Experimentally, unstrained PtS2 (CdI2 type, P-3m1) has a = 3.542, c = 5.043 Å (single crystal). Experimentally, unstrained PtS2 (hexagonal, P-3m1) has a density of 7.66 g/cm³ (powder). 1T-PtS2 (P-3m1) (-2.4% biaxial strain in the (0001) plane) was studied in rev-vdW-DF2, where its a equals 3.501 angstrom, its unit cell dimension c equals 5.165 angstrom, its mass density equals 7.851 g/cm³, its mean NN distance equals 2.387 angstrom, its shortest Pt nearest-neighbour distance equals 2.387 angstrom and its largest Pt–ligand distance in the first coordination shell equals 2.387 angstrom. Within PET-OMat-S (machine-learned potential), NiZnSn8 (C222) is found to have a formation energy per atom of -0.03 eV atom⁻¹. Experiment gives unstrained V5B2Si (T2, I4/mcm) a = 5.81, c = 10.79 Å (X-ray powder diffraction). V5B2Si (I4/mcm) (+1% uniaxial strain along [110]) was studied in DFT-r2SCAN, where its a equals 5.781 angstrom, its unit cell dimension c equals 10.69 angstrom, its mass density equals 5.664 g/cm³, its mean NN distance equals 2.180 angstrom, its shortest V nearest-neighbour distance equals 2.227 angstrom and its largest V–ligand distance in the first coordination shell equals 2.671 angstrom. Hf3O8Zr (Cmmm) was studied in DFT-PBEsol (remark: doubtful), where its electron band mass equals 0.88 m_0. In the lab, unstrained Cu2InLa (Fm-3m) shows a volume of 20.14 Å³/atom (diffraction). Within PET-OMat-S (machine-learned potential), Cu2InLa (Fm-3m) (-3% uniaxial strain along [111]) is found to have a volume per atom of 20.1 Å³ per atom. In the lab, Au (Fm-3m) shows a shear modulus of 28 GPa (hard), a Young's modulus of 78.5 GPa (300 K), a C11 of 186 GPa (fcc) and a C12 of 157 GPa (fcc). Within DFT-PBEsol, Au (Fm-3m) is found to have a density of electronic states g(E) within roughly 0.2 eV on either side of the Fermi level of 0.284 states/eV per atom, a mean carrier speed at the Fermi energy of 13.36 10⁵ m/s, a Voigt–Reuss–Hill shear modulus of 23.94 GPa, an aggregate Young's modulus Y (VRH) of 68.68 GPa, an elastic stiffness constant C11 of 193.1 GPa and an elastic stiffness constant C12 of 166.3 GPa. Within DFT-PBEsol, Ge3N8Sn3 (Pm) (+1% biaxial strain in the (001) plane) is found to have a largest Sn–ligand distance in the first coordination shell of 2.081 angstrom and a strain component in the direction normal to (001) of -0.777 %. In experiments on F2Zn (P42/mnm), the volume is 11.55 Å³/atom (diffraction). rutile-type F2Zn was studied in DFT-r2SCAN, where its volume per atom equals 11.6 Å³ per atom.